First-principles data

## ZrRuN2 [P-6m2]
MACE-MPA-0 (machine-learned potential) results
E_form: -0.5 eV per atom

## BN [P-6m2]
LDA results
E_form: -1.8 eV per atom
experiment: BN (P63/mmc): formation enthalpy -250 kJ/mol (298 K, NIST-JANAF thermochemical tables)

## Ni3Ir [Pmm2]
SevenNet-0 (machine-learned potential) results
E_form: 0.0 eV per atom

## LuGa2AlO6 [R3]
MACE-MPA-0+D3(BJ) (machine-learned potential) results
E_form: -2.8 eV per atom

## TiNbSi2 [P4/mmm]
PET-MAD-S 1.6 (machine-learned potential) results
E_form: -0.4 eV per atom

## Tl3Cu5O4 [C2]
GGA-PBEsol results
E_form: -0.5 eV per atom

## Zr2PtCu [P4/mmm]
GGA-PBE results
E_form: -0.6 eV per atom

## RbTaO3 [R3m]
MACE-MPA-0 (machine-learned potential) results
E_form: -2.7 eV per atom

## Hf4Zr2CS5 [Cm]
GGA-PBEsol results
E_form: -1.4 eV per atom

## AlB3P4 [Amm2]
MACE-MPA-0 (machine-learned potential) results
remark: doubtful: it includes the strain energy of another functional's geometry
E_form: 0.2 eV per atom

## TaNb2MoC3 [R3m]
GGA-PBE results
E_form: -0.6 eV per atom

## Pb3HfTi2O9 [P-3m1]
r²SCAN results
E_form: -2.7 eV per atom